Calculated properties

Compound; Space group; System; Theory; Remark; Result; observed
A15 V3Ga; Pm-3n; +3% biaxial strain parallel to (001); optPBE-vdW; -; atomic volume 14.1 Å³ per atom; -
TaVIr2O8; Immm; +0.5% biaxial strain parallel to (001); r2SCAN; -; theoretical band gap Eg 0.00 eV; -
Ti2PtAuIn2; P-6m2; -; HSE06; -; atomic volume 17.9 Å³ per atom; -
TiRhCuAl; F-43m; -; AM05; -; atomic volume 13.6 Å³ per atom; -
LaSc2Zn; P4mm; -; PET-OMat-S (machine-learned potential); -; "C44 32.63 GPa; Poisson's ratio νH in the Hill approximation 0.297; longitudinal wave speed cL in a polycrystal 4.001 km/s; aggregate shear-wave velocity VS 2.151 km/s; θD from elastic constants 243.5 K"; -
L12 YAl3; Pm-3m; -; WC; -; "mean density of states in a window of roughly ±0.2 eV centred on EF 0.316 states/eV per atom; avg. Fermi velocity vF 7.880 10⁵ m/s"; -
AgSn; P2/m; -; PBEsol; -; "density 8.987 g/cm³; mean nearest-neighbour distance 2.989 Å; lattice parameter a 5.152 Å; unit-cell edge length b 3.217 Å; c 7.943 Å; angle β between the conventional lattice vectors a and c 107.4 deg"; -
TaW5Ti2; I4/mmm; -; PBEsol; without LO-TO splitting; maximum zone-center phonon frequency (no LO-TO splitting) 288 cm⁻¹; -
BeTe; P4_2/mnm; +2% [110] uniaxial strain, lateral dimensions fixed; r2SCAN+D4; without LO-TO splitting; maximum zone-center phonon frequency (no LO-TO splitting) 501 cm⁻¹; BeTe (F-43m): highest zone-centre phonon = 461 cm⁻¹ (film, Raman scattering)
Y2SSe2; Immm; -3% biaxial strain parallel to (100); HSE06; -; theoretical smallest direct gap 2.423 eV; -
LaMnCoP2; I-4m2; -; PBEsol; -; ΔEf -1.08 eV atom⁻¹; -
RbLuO2; P6_3/mmc; -; r2SCAN+D3(BJ)-ATM; -; electron band mass 0.58 m_0; -
BaAgP; I41md; -; PET-OMat-S (machine-learned potential); -; ΔEf -0.71 eV atom⁻¹; -
Co3Ga2B2; Cmmm; -; HSE06; -; atomic volume 9.6 Å³ per atom; -
VWTiRu; F-43m; -; PET-OMAD-S (machine-learned potential); -; bulk elastic modulus 225 GPa; -
NbTaMo4; Cmm2; -; r2SCAN; -; mean density of states in a window of roughly ±0.2 eV centred on EF 0.515 states/eV per atom; -
Zr2Pt2GaSb; I-42d; -; PET-OMAD-S (machine-learned potential); -; atomic volume 20.3 Å³ per atom; -
HgO; Pm-3n; -; LDA; -; theoretical band gap Eg 0.00 eV; HgO (Pnma): band gap = 1.9 eV (powder)
Ge4SSe3; R-3m; -; MS-B86bl; doubtful: it includes the strain energy of another functional's geometry; ΔEf -0.11 eV atom⁻¹; -
Y2ZrScP2; Immm; -0.8% biaxial strain parallel to (001); PET-OMAD-S (machine-learned potential); -; atomic volume 19.9 Å³ per atom; -
YTiPtPd; F-43m; -; optB86b-vdW; -; atomic volume 18.3 Å³ per atom; -
Ba6ZrSe5S3; Fmm2; -; r2SCAN; -; "one-third of the trace of the high-frequency dielectric tensor 4.666; n_avg (long-wavelength limit, mean over directions) 2.160"; -
Be4IrGa; F-43m; -; LDA (VWN); -; theoretical band gap Eg 0.18 eV; -
BaNbP2O8; C2/m; -; HSE06; -; atomic volume 14.8 Å³ per atom; -
TlRbHgTe; F-43m; -; HSE06; -; atomic volume 36.9 Å³ per atom; -
Ag2PbSnS2Se2; C2; -; PBEsol; -; ΔEf -0.28 eV atom⁻¹; -
Mg2HgZn3O6; P3m1; -; PBEsol; -; lowest ω_opt(Γ) (< 0 if imaginary) 21.21 cm⁻¹; -
MAX-phase Hf2AlC; -; -; SevenNet-0 (machine-learned potential); -; lowest ω_opt(Γ) (< 0 if imaginary) 38.14 cm⁻¹; -
TiCoNiAl; F-43m; -; PET-OMat-S (machine-learned potential); -; "G_Hill 59.42 GPa; aggregate Young's modulus Y (VRH) 159.1 GPa; C11 199.9 GPa; C12 147.2 GPa; C44 101.5 GPa; Poisson's ratio νH in the Hill approximation 0.339"; -
Cs3F2Br; P-3m1; -3% biaxial strain parallel to (10-10); PBEsol; -; ε(0) 8.6; -
antifluorite Ca2Si; -; under uniaxial strain of +3% in the [001] direction; rMGGAC; -; theoretical band gap Eg 0.77 eV; unstrained Ca2Si (Pnma): band gap = 0.9 eV (298 K)
Hf2WN3; Immm; in the unit cell of Hf2CrN3; vdW-DF-C09; -; mean density of states in a window of roughly ±0.2 eV centred on EF 0.335 states/eV per atom; -